Simulation summary

| compound | symmetry | case | method | average volume per atom [Å^3/atom] | experiment |
|---|---|---|---|---|---|
| NiSi2 | Fm-3m | +2.4% biaxial strain in the (001) plane | DFT (LDA) | 13.0 | unstrained NiSi2 (Fm-3m): volume = 13.17 Å³/atom (diffraction) |